* trigonal EuGeSi in P-3m1: DFT (r2SCAN) modulus of rigidity 39 GPa, E-modulus 96 GPa
* monoclinic IrTiNa2O6 in P21/c: r²SCAN+U maximum magnetic moment on an individual atom 0.90 μB, magnetization 0.00 T, absolute value of the spin polarization at E_F 0.0 %, ferromagnetic stabilization energy relative to the lowest competing magnetic order -135.3 meV per magnetic atom
* cubic GdNa3O3 in I4132: DFT (r2SCAN) theoretical E_gap 1.71 eV
* Na3MgH5 in P4/mbm: DFT (r2SCAN) formation energy per atom -0.28 eV per atom
* Ti6Nb7Mo3Cu2 in P4mm: DFT (r2SCAN) formation energy ΔE_cp relative to the most competing phases 49 meV per atom, N(E_F) 1.25 per eV per atom
* ZnMnS2 in P-4m2: DFT (r2SCAN) D_calc 3.75 g/cc, formation energy ΔE_cp relative to the most competing phases 10 meV per atom, cohesion energy 3.69 eV per atom
* orthorhombic NbTiCl6 in Fdd2: DFT-PBE V/N 24.6 A^3/atom
* monoclinic Ge5As2Te in C2/m: r²SCAN+rVV10 (remark: the crystal is unstable) energy release (−ΔE) on reactive uptake of O2 5.85 eV per molecule
* monoclinic Ti2N2ICl in P2/c: r²SCAN+rVV10 layer exfoliation energy 12.5 meV Å⁻²
* tetragonal ScCsF4 in P4/mmm: hybrid DFT (HSE06) theoretical E_gap 8.42 eV
* KDP (monopotassium phosphate) in I-42d: DFT (r2SCAN) V/N 11.9 A^3/atom [measured: volume = 12.02 Å³/atom (diffraction)]
* orthorhombic KNiCl3 (potassium trichloronickelate(II)) in Pnma: r²SCAN+U V/N 22.3 A^3/atom [measured: KNiCl3 (P63cm): volume = 23.80 Å³/atom (diffraction)]